Simulation summary

Measurements on bulk GeS (Pnma) find a smallest direct gap of 1.6 eV (single crystal, room-temperature absorption). Calculations on a nanosheet of orthorhombic GeS (Pnma, orthorhombic) (4-layer stack) with LDA yield a theoretical direct band gap of 1.201 eV.